Within Boltzmann equation in PET-MAD, on a structure that the potential relaxed and DFT didn't, SrMg2WN4 [No. 121] (temperature: 300) is found to have a κC/(κP + κC) at 300 K (phonon BTE, ML potential) of 2 %, a fraction of the scattering of heat-carrying phonons arising from four-phonon (4ph) processes at 300 K in a Boltzmann transport calculation with a machine learning interatomic potential (MLIP) of 11 % and a phonon mean free path at 50% cumulative lattice thermal conductivity at 300 K (BTE, machine-learning potential) of 42.9 nm.

SrSb [P63/mmc] was studied in r2SCAN, from the optical spectrum, where its plasma frequency of the conduction electrons equals 4.28 eV.

Within DFT (PBEsol), Mg4Pt4Ag2Ge5 [No. 82] is found to have a volume per atom of 18.6 Å³/atom.

Within r2SCAN+rVV10, SbTe [No. 225] is found to have a calculated bandgap energy of 0.00 eV.

InGaSiO4 [No. 173] (nonmagnetic calculation) was studied in DFT (r2SCAN), where its heat of formation equals -2.16 eV per atom.

Within r2SCAN+rVV10, BaThTe4 [C2/m] is found to have a calculated bandgap energy of 0.00 eV.

Within r2SCAN+rVV10, AsTeI [No. 156] is found to have a mh* along the heaviest direction of 0.95 m_0, an energy separation to the next band at the valence band maximum of 0.73 eV, a smallest splitting between the lowest and next conduction bands near the conduction band minimum of 0.32 eV and a minimum energy spacing between the highest and second-highest valence bands near the band edge of 0.60 eV.

CrO2H [No. 166] was studied in r2SCAN+U, where its maximum local moment m_max equals 2.44 Bohr magnetons, its spontaneous magnetization equals 0.00 T and its E(lowest non-FM order) − E(FM) equals -8 meV per magnetic atom.

fergusonite LaNbO4 [No. 15] was studied in an optimally tuned hybrid (PBE-based), where its short-range HFX fraction αSR (tuned) equals 23.3 % and its spread Ω of the Wannier function used in the optimal tuning equals 1.12 Å².

Within r2SCAN+rVV10, Th2ZrN3Br3 [Pmmn] is found to have a conduction-band effective mass of 0.45 m_0.

Within DFT (r2SCAN), ferruccite (NaBF4) [No. 63] is found to have an electronic dielectric permittivity εel (r2SCAN meta-GGA) of 1.77.

SrGa7P [No. 107] (wavelength: 532, thickness: 10) was studied in PBEsol, for the best-conducting or the mean polarisation, where its lowest plasmon resonance energy (max-conductivity or avg. polarization) equals 13.57 eV.

Within DFT (r2SCAN), Ca2Pt2Ga [C2/c] is found to have a volume per atom of 21.1 Å³/atom.

HI [No. 81] was studied in r2SCAN+rVV10, where its volume per atom equals 28.4 Å³/atom. In the lab, HI (C2/c) shows a volume of 28.91 Å³/atom (diffraction).

NbSbO4 [No. 52] was studied in DFT (r2SCAN), where its magnetic moment equals 0.00 μB per atom.

Ta2CSe2 [No. 164] was studied in r2SCAN+rVV10, where its calculated bandgap energy equals 0.00 eV.